Calculations on S substituting for N (site 2 of 3) in Zn3MoN4 (Pmn21) (1 in 16) with r²SCAN+rVV10 yield a theoretical widest gap in the density of states around EF of 1.710 eV and a theoretical E_LUMO − E_HOMO of 0.374 eV.

With PBEsol, we obtain for RaSrCdSb2 (No. 36) (remark: without LO-TO splitting) a maximum zone-center phonon frequency (no LO-TO splitting) of 151 cm⁻¹.

Calculations on Be2MgZnGe4N8 (Pm) with LDA (remark: doubtful: it includes the strain energy of another functional's geometry) yield an energy relative to the composition-weighted average of BeZnGe2N4 and BeMgGe2N4 in their Ama2 forms of 0.441 meV per atom.

Calculations on the (110) surface of NbCr (Pm-3m) (6.5 Å film) with r²SCAN+rVV10 yield a net magnetic moment μ of 0.85 Bohr magnetons per atom.

With PBEsol, we obtain for the (100) facet of Pb2OF2 (No. 137) (12.3 Å thick film) an ionisation energy of 6.39 eV.

Calculations on BaCuCrAs2 (No. 119) with MVS yield a theoretical band gap Eg of 0.00 eV.

Calculations on a neutral vacant strontium site (next to 3 Ca and 9 Sr) in Sr3Ca5 (No. 166) (32-atom simulation cell, Ca-rich chemical potentials) with r²SCAN+D3(BJ) yield a ΔEf of 1.21 eV.

With PBEsol+DMFT, we obtain for Y6Ni2Li3CuAl6 (No. 174) a max. long-lived d moment (PM state) of 0.057 μB, a maximum equal-time d-shell moment of 0.990 μB and a quasi-particle mass in units of the bare band mass of 1.030.

With r2SCAN, we obtain for a zinc substitutional on gallium in BaPd3Ga4 (No. 123) (1 in every 16 substituted) an energy of substitution of 0.34 eV.

With HSE06, we obtain for the (11-20) facet of Mg3N2 (magnesium nitride) (No. 167) (10.8 Å thick film) a theoretical lowest direct band-gap energy E_dir of 1.365 eV. In experiments on bulk Mg3N2 (Ia-3), the band gap is 2.8 eV.

With r2SCAN, we obtain for W3Ir (No. 223) an E_f of -0.01 eV/atom.

Calculations on the (010) surface of MgAu3Zn4 (C2/m) (9.1 Å film) with r²SCAN+SOC yield a DOS within ~0.2 eV of EF of 0.268 states/eV per atom.